Calculated properties

Compound & Symmetry & Case & experimental value & Theory & Volume [Å³/atom] \\
\hline
K2PtH6 & Fm-3m, no. 225 & - & - & PBEsol & 14.3 \\
Sr2TiSnO6 & Pmm2, no. 25 & - & - & r2SCAN+D3(BJ)-ATM & 12.6 \\
ordered W0.5Mo0.5S2 & P-3m1, no. 164 & - & - & PBE+D3(BJ) & 17.3 \\
AuMg4As3 & P-6m2, no. 187 & - & - & PET-OMAD-S (machine-learned potential) & 21.6 \\
orthorhombic SiS2 & Ibam, no. 72 & - & volume = 24.96 Å³/atom (diffraction) & PBE+D3 & 25.0 \\
MnCoO2 & I4_1/amd, no. 141 & - & - & PBEsol & 9.5 \\
CsW3O9 & P6/mmm, no. 191 & under 5 GPa & - & PET-OMat-S (machine-learned potential) & 14.3 \\
NbC & P6_3/mmc, no. 194 & - & NbC (Fm-3m): volume = 11.16 Å³/atom (diffraction) & PBE & 13.2 \\
D022 TaAl3 & I4/mmm & -1% uniaxial strain along [001] & unstrained TaAl3 (I4/mmm): volume = 15.75 Å³/atom (293 K, diffraction) & LDA & 15.2 \\
Mg2Zn2Se3Te & Cm & - & - & revPBE & 28.4 \\
Ca2NBr & R-3m, no. 166 & - & - & CHGNet 0.3.0 (machine-learned potential) & 20.8 \\
LuS & P6_3/mmc, no. 194 & - & LuS (Fm-3m): volume = 19.21 Å³/atom (diffraction) & PET-OMAD-S (machine-learned potential) & 19.2 \\
WHfS2Se2 & P3m1, no. 156 & - & - & PBE+D3(BJ) & 20.5 \\
SrCo3O4 & P1 & - & - & PBE+U & 12.3 \\
orthorhombic CoTe2 & - & - & volume = 21.60 Å³/atom (diffraction) & rev-vdW-DF2 & 21.7 \\
RbCaInP2 & P-4m2, no. 115 & ε_biax = +2.4% in the (001) plane & - & MACE-MPA-0 (machine-learned potential) & 35.5 \\
ZrGeC2 & P63mc & at 6 GPa & - & PBE & 13.9 \\
Gd3CeO4 & Amm2, no. 38 & under 15 GPa & - & PBE & 17.6 \\
fcc Ir & Fm-3m, no. 225 & - & volume = 14.15 Å³/atom (diffraction) & SevenNet-0 (machine-learned potential) & 14.6 \\
PbTi2SnO6 & P4/mmm, no. 123 & under 3 GPa & - & SevenNet-l3i5 (machine-learned potential) & 12.3 \\
NaCl-type CuO & - & - & CuO (C2/c): volume = 10.13 Å³/atom (diffraction) & PBE & 9.6 \\
GaP & R-3m & - & GaP (F-43m): volume = 20.24 Å³/atom (diffraction) & LDA & 19.6 \\
Cu2PbGeS4 & I-4, no. 82 & ε_biax = +1.2% in the (001) plane & - & r²SCAN & 21.9 \\
Zn2As2O7 & C2/m, no. 12 & [010] axis strained uniaxially by -1% & unstrained Zn2As2O7 (C2/c): volume = 12.13 Å³/atom (240 K, diffraction) & CHGNet 0.3.0 (machine-learned potential) & 12.4 \\